{"formula": "orthorhombic InTlTe", "sg": "#62", "xc": "PET-MAD-S 1.6 (machine-learned potential)", "remark": "doubtful: it relaxed to a cell whose proportions differ from the given one's by over 8%", "volume [Å³/atom]": 33}
{"formula": "trigonal RuCoNiSi6", "sg": "#156", "xc": "PET-OMat-S (machine-learned potential)", "remark": "without LO-TO splitting", "highest zone-center phonon [cm-1]": 361}
{"formula": "Sr2TiNbO6", "sg": "P4/mmm", "xc": "SevenNet-l3i5 (machine-learned potential)", "lowest optical phonon at the zone centre (negative if imaginary) [cm⁻¹]": -71.83}
{"formula": "hexagonal Sc12MnCoTe4", "sg": "#189", "case": "+0.75% biaxial strain in the (0001) plane", "xc": "DFT-PBEsol", "volume [Å³/atom]": 21}
{"formula": "t-Te", "xc": "revPBE+D3(BJ)", "elastic constant C44 [GPa]": 58.21, "Poisson's ratio (Hill average)": 0.220, "longitudinal speed of sound in a polycrystal [km/s]": 3.412, "transverse speed of sound in a polycrystal [km/s]": 2.045, "elastic Debye temperature [K]": 213.0, "experiment": "C44 30.94 GPa (trigonal, single crystal, 298 K), Poisson's ratio 0.33 (hexagonal), longitudinal speed of sound 2610 m/s, transverse speed of sound 1.41 km/s (polycrystal, 98% dense, ultrasonic pulse-echo), Debye temperature 153 K (low-temperature value)"}
{"formula": "Au3InSn4", "sg": "P-3m1", "case": "-1.5% biaxial strain in the (11-20) plane", "xc": "DFT-PBEsol", "strain normal to the (11-20) plane [%]": 1.931}
{"formula": "trigonal Ga2ScN3", "sg": "#156", "xc": "GW (G0W0 from PBE)", "theoretical smallest direct gap [eV]": 3.100}
{"formula": "HgMgSeTe", "sg": "R3m", "xc": "PET-MAD-S 1.6+D3(BJ) (machine-learned potential)", "remark": "without LO-TO splitting", "highest zone-center phonon [cm-1]": 255}
{"formula": "cubic SnO2", "sg": "#227", "xc": "DFT (LDA)", "static dielectric constant": 7, "experiment": "SnO2 (cassiterite, P42/mnm): static permittivity 14 (natural mineral grains)"}
{"formula": "β-Ge3N4", "case": "+1.2% biaxial strain in the (0001) plane", "xc": "DFT-HSE06", "theoretical band gap [eV]": 3.2}
{"formula": "hexagonal SnMoSe4", "sg": "#187", "xc": "DFT (LDA)", "density of states within about 0.2 eV of the Fermi level [states/eV per atom]": 0.313}
{"formula": "trigonal BePbSSe", "sg": "#156", "xc": "LDA (VWN)", "theoretical band gap [eV]": 0.4}
{"formula": "Ni2InSb", "sg": "P21", "case": "at 16 GPa", "xc": "DFT-PBE", "density of states within about 0.2 eV of the Fermi level [states/eV per atom]": 0.414}
{"formula": "rhombohedral NaYF4", "sg": "#166", "case": "on the lattice of NaInF4", "xc": "DFT (LDA)", "mean distance to the nearest neighbour [Å]": 2.182, "mean distance from the Y site to its 8 nearest neighbours [Å]": 2.203}
{"formula": "dyscrasite (Ag3Sb)", "sg": "#25", "case": "-2% uniaxial strain along [001]", "xc": "DFT-PBEsol", "theoretical band gap [eV]": 0.0, "experiment": "unstrained Ag3Sb (phase not stated): band gap 0 eV (metallic, no gap)"}
{"formula": "monoclinic Fe7Co", "sg": "#10", "case": "-3% uniaxial strain along [010]", "xc": "MEAM (force field)", "volume [Å³/atom]": 12}
{"formula": "trigonal HgZnS2", "sg": "#164", "xc": "DFT-HSE06", "theoretical band gap [eV]": 1.5}
{"formula": "rhombohedral GeSi6", "sg": "#160", "xc": "DFT-PBE", "lattice constant a [Å]": 3.892, "lattice constant c [Å]": 66.73, "density [g/cm³]": 2.744, "mean distance to the nearest neighbour [Å]": 2.375}
{"formula": "Na8MnP4", "sg": "Fd-3m", "xc": "DFT-PBE", "largest spin moment on one atom [μB]": 2.540}
{"formula": "AgCuAl", "sg": "P3m1", "case": "+2.25% shear strain between [1-100] and [11-20]", "xc": "EAM (force field)", "energy relative to the unstrained cell [meV/atom]": 1.043, "shear stress [GPa]": 0.964}
{"formula": "GeSi2", "sg": "P3m1", "case": "-1% uniaxial strain along [0001]", "xc": "DFT (LDA)", "hole mass (harmonic mean over directions) [m_e]": 0.196, "energy relative to the unstrained cell [meV/atom]": 1.142, "uniaxial stress, positive in tension [GPa]": -1.812}
{"formula": "cubic TiWCo4", "sg": "#216", "xc": "MACE-MPA-0 (machine-learned potential)", "lowest optical phonon at the zone centre (negative if imaginary) [cm⁻¹]": 48.42}
{"formula": "hexagonal MgS", "sg": "#186", "case": "+2.4% biaxial strain in the (0001) plane", "xc": "PET-OMAD-S+D3(BJ) (machine-learned potential)", "volume [Å³/atom]": 22, "experiment": "unstrained MgS (Fm-3m): volume 17.61 Å³/atom (diffraction)"}
{"formula": "rhombohedral K2ClBr", "sg": "#166", "case": "+1% biaxial strain in the (0001) plane", "xc": "AM05", "theoretical smallest direct gap [eV]": 4.645}
{"formula": "tetragonal Hf2GeSiO8", "sg": "#82", "case": "+3% biaxial strain in the (110) plane, other dimensions held", "xc": "DFT-PBE", "mean distance to the nearest neighbour [Å]": 1.814, "shortest distance from Ge to its first shell of neighbours [Å]": 1.808, "longest distance from Ge to its first shell of neighbours [Å]": 1.817}
{"formula": "monoclinic MnZn2Te3", "sg": "#8", "case": "-0.8% uniaxial strain along [100]", "xc": "DFT-PBE", "lattice constant a [Å]": 7.613, "lattice constant b [Å]": 13.22, "lattice constant c [Å]": 4.332, "density [g/cm³]": 5.263, "mean distance to the nearest neighbour [Å]": 2.679, "shortest distance from Te to its first shell of neighbours [Å]": 2.672}
{"formula": "trigonal InBN2", "sg": "#156", "xc": "rev-vdW-DF2", "density of states within about 0.2 eV of the Fermi level [states/eV per atom]": 0.628, "mean Fermi velocity [10⁵ m/s]": 2.861}
{"formula": "WMoO6", "case": "sheet", "xc": "DFT-HSE06", "theoretical smallest direct gap [eV]": 3.371}
{"formula": "AlCl3", "case": "free-standing 2D crystal, +1% biaxial strain in its plane", "xc": "HSE06@PBE", "electron affinity [eV]": 1.8}
{"formula": "rhombohedral In2Al5As5Sb2", "sg": "#160", "case": "-1% biaxial strain in the (0001) plane", "xc": "DFT-PBE", "electron effective mass [m_e]": 0.05}
{"formula": "hexagonal MgFe6Ga6", "sg": "#191", "xc": "MACE-MPA-0 (machine-learned potential)", "bulk modulus [GPa]": 112}
{"formula": "rhombohedral Hf3Si3N8", "sg": "#146", "xc": "DFT-PBE", "static dielectric constant": 21}